When a Ta-on-Hf substitution in MnHfF₆ in R-3, no. 148 (1 of 4 replaced) is calculated with DD-r²SCANH (remark: doubtful), the calculated largest spacing between adjacent energy levels near the Fermi level is 5.758 eV. We ran r²SCAN on a neutral Se-site vacancy (6-fold site) in a sheet of Bi₂SSe₂ (35-site supercell) and found that its calculated largest spacing between adjacent energy levels near the Fermi level is 0.749 eV and its calculated energy gap between occupied and unoccupied states is 0.749 eV. We ran HSE on a Cd-on-Al substitution in johachidolite (CaAlB₃O₇) (1 of 4 replaced) and found that its calculated largest spacing between adjacent energy levels near the Fermi level is 5.457 eV, its calculated energy gap between occupied and unoccupied states is 1.222 eV, its net spin magnetisation per cell is 1 μ_B and its maximum spin magnetic moment on a single atom is 0.221 μ_B. When neutral Rb on the Cs site in CsRb₂Ag₃As₂ in R-3m, no. 166 (32-site supercell) is calculated with HSE, the calculated largest spacing between adjacent energy levels near the Fermi level is 1.897 eV and the calculated energy gap between occupied and unoccupied states is 1.897 eV. When monoclinic lanthanum niobate is calculated with MVS, the calculated largest spacing between adjacent energy levels near the Fermi level is 4.759 eV and the calculated energy gap between occupied and unoccupied states is 4.759 eV. In experiments on it, the band gap is 4.35 eV (monoclinic fergusonite, powder, UV-vis diffuse reflectance). When neutral H in an interstitial position in YCuS₂ in P2₁/c, no. 14 (32-site supercell) is calculated with DFT-LDA, the calculated largest spacing between adjacent energy levels near the Fermi level is 0.988 eV and the calculated energy gap between occupied and unoccupied states is 0.029 eV. We ran HSE on Sc₆ZnGeN₈ in P-42m, no. 111 and found that its calculated largest spacing between adjacent energy levels near the Fermi level is 3.004 eV and its calculated energy gap between occupied and unoccupied states is 3.004 eV. We ran GGA-PBEsol on a neutral O-site vacancy (next to 2 Ti) in Ba₃Ti₂SnO₉ in Cmm2, no. 35 (30-site supercell) and found that its calculated largest spacing between adjacent energy levels near the Fermi level is 2.079 eV and its calculated energy gap between occupied and unoccupied states is 0.000 eV. When N substituting for O (site 1 of 3) in La2Si2O7 in C2/m (1 in 21) is calculated with r²SCAN, the calculated largest spacing between adjacent energy levels near the Fermi level is 2.802 eV and the calculated energy gap between occupied and unoccupied states is 1.814 eV. We ran HSE on Ga₂Se₂Te in I4₁md, no. 109 and found that its calculated largest spacing between adjacent energy levels near the Fermi level is 2.638 eV and its calculated energy gap between occupied and unoccupied states is 2.638 eV. When neutral Te on the Se site (site 1 of 2) in Zn₆S₃Se₂Te in Cm, no. 8 (36-site supercell) is calculated with HSE, the calculated largest spacing between adjacent energy levels near the Fermi level is 2.018 eV and the calculated energy gap between occupied and unoccupied states is 2.018 eV. When a neutral N-site vacancy (site 3 of 4) in KCN₄HO₅ in Cc, no. 9 (24-site supercell) is calculated with HSE (remark: doubtful), the calculated largest spacing between adjacent energy levels near the Fermi level is 3.185 eV.